rutile TiO2 (P42/mnm, no. 136)
functional: DFT (PBEsol)
remark: doubtful
electron effective mass: 0.83 mₑ
expt.: TiO2 (anatase, I41/amd): electron mass = 1 m_e (single crystal)

NiPd2Si6 (Immm, no. 71)
functional: DFT (r2SCAN)
density of states within about 0.2 eV of the Fermi energy: 0.262 states/eV per atom

ZnTlY3P4 (P-43m, no. 215)
functional: DFT (PBE)
mean atomic volume: 30.3 Å³/atom

ordered PbZr0.5Hf0.5O3 (I4mm, no. 107)
functional: vdW-DF-cx
computed smallest valence-to-conduction band gap at the same k-point: 2.558 eV

Na (Im-3m)
functional: DFT (PBEsol)
density of states within about 0.2 eV of the Fermi energy: 0.460 states/eV per atom
average electron speed at the Fermi level: 10.57 10⁵ m/s

Nb2CAs MAX phase, +0.75% biaxial strain in the (0001) plane
functional: DFT (r2SCAN)
density of states within about 0.2 eV of the Fermi energy: 0.317 states/eV per atom
ΔE vs. the undeformed cell: 1.625 meV atom⁻¹
mean in-plane stress (negative in compression): 2.607 GPa

ordered Al0.5In0.5GaO3 (P-3m1, no. 164), +1.5% biaxial strain in the (10-10) plane
functional: GW (G0W0@PBE)
computed smallest valence-to-conduction band gap at the same k-point: 3.412 eV

MgGeO2 (P4mm, no. 99), at 3 GPa
functional: optB88-vdW
electron effective mass: 0.59 mₑ

ordered MoSSe0.5Te0.5 (P3m1, no. 156), +1.5% biaxial strain in the (0001) plane
functional: PBE+D3(BJ)
remark: without LO-TO splitting
highest Γ-point phonon frequency: 421 cm^-1

Ti2SnHfO8 (P2, no. 3)
functional: DFT (PBE)
computed E_gap: 2.91 eV

Te2MoO9 (P-3m1, no. 164)
functional: PET-OMat-S (machine-learned potential)
GH: 141.2 GPa
Hill-averaged Young's modulus: 333.0 GPa
C11: 382.8 GPa
C12: 53.48 GPa
C13: 107.8 GPa
C33: 262.9 GPa

Ca4CCl4 (I4/mmm, no. 139)
functional: DFT (r2SCAN)
computed E_gap: 1.10 eV

PtMnTe2 (Pmma, no. 51), +2% uniaxial strain along [100]
functional: vdW-DF-cx
total magnetic moment per atom: 0.83 μ_B/atom

antifluorite Li2Te (Fm-3m)
functional: r2SCAN+D3(BJ)
hole eff. mass (directional harmonic avg.): 0.487 mₑ

AlYGe (I41md, no. 109)
functional: SevenNet-l3i5 (machine-learned potential)
formation enthalpy: -0.63 eV atom⁻¹

MoTiN2 (P-6, no. 174)
functional: DFT (PBEsol)
mean atomic volume: 10.2 Å³/atom

MgZnTe2 (Cm)
functional: SevenNet-0 (machine-learned potential)
mean atomic volume: 31.9 Å³/atom

In5GaAs6 (Cm), +4.5% shear strain between [001] and [010]
functional: PET-MAD-S 1.6 (machine-learned potential)
ΔE vs. the undeformed cell: 4.946 meV atom⁻¹
shear stress σs: 1.337 GPa

In2CS (R3m)
functional: DFT (PBEsol)
unit-cell edge length a: 3.795 angstrom
c: 19.82 angstrom
density: 5.515 g/cc
average nearest-neighbor distance: 2.269 angstrom

ReMo3S5Se3 (Pm, no. 6)
functional: r2SCAN+rVV10
remark: doubtful: it includes the strain energy of another functional's geometry
formation enthalpy: -0.77 eV atom⁻¹

BiSnSbTe4, 2D slab, +1.5% biaxial strain in its plane
functional: PW91
hole eff. mass (directional harmonic avg.): 0.554 mₑ

In3PdNi2 (Cmmm, no. 65), at 12 GPa
functional: DFT (r2SCAN)
unit-cell edge length a: 5.281 angstrom
b lattice parameter: 8.944 angstrom
c: 4.249 angstrom
density: 9.405 g/cc
average nearest-neighbor distance: 2.582 angstrom
min. Pd–1NN distance: 2.597 angstrom

NiScF5 (Cmcm, no. 63)
functional: PBE+U
unit-cell edge length a: 3.819 angstrom
b lattice parameter: 10.29 angstrom
c: 10.08 angstrom

AlN, +0.8% uniaxial strain along [0001]
functional: MEAM (force field)
mean atomic volume: 10.5 Å³/atom
expt.: unstrained AlN (P63mc): volume = 10.43 Å³/atom (diffraction)